YScCTe(11-20) (space group P63mc, hexagonal), film thickness 9.2 Å by r2SCAN meta-GGA → calculated band gap 0.62 eV
NbAg (space group Pm-3m) by rSCAN → calculated band gap 0.00 eV
InGa4AlP4Sb2 (space group Cm, monoclinic) by GW (G₀W₀@HSE06) → calculated band gap 0.90 eV
Li3ZnSc8Ni4 (space group I4/mmm, tetragonal) by DFT (PBEsol) → calculated band gap 0.00 eV
SrO(10-11) (space group P63/mmc, hexagonal), film thickness 9.0 Å by N12-SX → calculated band gap 3.02 eV; vs observed: bulk SrO (rocksalt, Fm-3m): band gap = 6.1 eV (powder, O K-edge XES and XAS)
NaPdTl2F6 (space group I4/mmm, tetragonal) by HSE06 hybrid DFT → calculated band gap 0.00 eV
Cd2GaNO2 (space group Cmc21) by HSE06 hybrid DFT → calculated band gap 1.45 eV
Ni5Zn2As(100) (space group I4/mmm, tetragonal), film thickness 7.2 Å by DFT-LDA → calculated band gap 0.00 eV
h-BN (space group P63/mmc, hexagonal) by GFN1-xTB (tight binding) → calculated band gap 4.03 eV; vs observed: band gap = 5.9 eV (h-BN, approximate)
SrYO2I (space group I4mm, tetragonal) by DFT (PBEsol) → calculated band gap 2.72 eV
Cd2HgS2Te (space group Imm2), (100) surface, 12.9 Å film by HISS → calculated band gap 2.23 eV
Co3NiPt4Se16 (space group P1) by HSE06 hybrid DFT → calculated band gap 0.00 eV
ZnCdSn2S2Cl4 (space group C2/m) by evGW0@r2SCAN → calculated band gap 3.83 eV
InAl4PAs4 (space group Cm), (010) surface, 8.1 Å film by HSE06 hybrid DFT → calculated band gap 1.87 eV
HfCoSi(100) (space group P4/nmm, tetragonal), film thickness 11.1 Å by HISS → calculated band gap 0.00 eV
RbKS(100) (space group Pnma, orthorhombic), film thickness 12.2 Å by HSE06 hybrid DFT → calculated band gap 2.33 eV
CaMnCl6 (space group C2, monoclinic), freestanding sheet, layer count 2 by HSE06 hybrid DFT → calculated band gap 2.35 eV
Ca4PtAu, thin (101)-oriented layer, approx. thickness: 12 Å, orientation: {111} (parent cubic basis), substitution: Sr for outermost Ca by HSE06 hybrid DFT → calculated band gap 0.00 eV
Co5InAl4(110) (space group P4/mmm, tetragonal), film thickness 4.0 Å by HSE06 hybrid DFT → calculated band gap 0.00 eV
Ag2PdF4 (space group P21/c), (010) surface, 13.1 Å film by r2SCAN meta-GGA → calculated band gap 1.44 eV
SrCa2Pd2(100) (space group P4/mbm, tetragonal), film thickness 15.8 Å by HSE06 hybrid DFT → calculated band gap 0.00 eV
Pd6Ag5Bi (space group Cmmm, orthorhombic) by r2SCAN meta-GGA → calculated band gap 0.00 eV
Pb2SiGe7 (space group Imm2, orthorhombic) by r2SCAN meta-GGA → calculated band gap 0.00 eV
Cs2SCl4Br2 (space group I4/mmm) by r2SCAN meta-GGA → calculated band gap 2.06 eV
PdFeCu3Ni2 (space group P1, triclinic) by HSE06 hybrid DFT → calculated band gap 0.00 eV
Ti5NbIr6(010) (space group Immm, orthorhombic), film thickness 10.5 Å by HISS → calculated band gap 0.00 eV
HfZrMo(100) (space group I4mm, tetragonal), film thickness 8.4 Å by HSE06 hybrid DFT → calculated band gap 0.00 eV
Ca2LaIr(100) (space group Pnma, orthorhombic), film thickness 3.8 Å by mBEEF → calculated band gap 0.00 eV
MnSeTe (space group P3m1, trigonal), freestanding sheet, layer count 3 by rVV10 → calculated band gap 0.00 eV
Y5AgSe4 (space group C2/m, monoclinic) by DFT (PBEsol) → calculated band gap 0.00 eV
ZrOTe (space group Cmc21, orthorhombic) by HSE06+D3(BJ) → calculated band gap 0.00 eV
CoCu6 (space group R-3m), (0001) surface, 14.4 Å film by PBEsol+DMFT → calculated band gap 0.00 eV